Calculated properties

r2SCAN+rVV10 predicts that ordered CsBr$_{0.5}$Cl$_{2.5}$ (#26) has a volume of 33.4 Å³ per atom.
r2SCAN+rVV10 predicts that matlockite-type BaHCl has a volume of 22.9 Å³ per atom. As measured, it has a volume of 23.32 Å³/atom (diffraction).
r2SCANh predicts that NaBaP (#189) has a volume of 28.5 Å³ per atom. Experiment gives it a volume of 28.37 Å³/atom (diffraction).
DFT (r2SCAN) predicts that LiPt$_2$Cu (#194) has a volume of 13.7 Å³ per atom.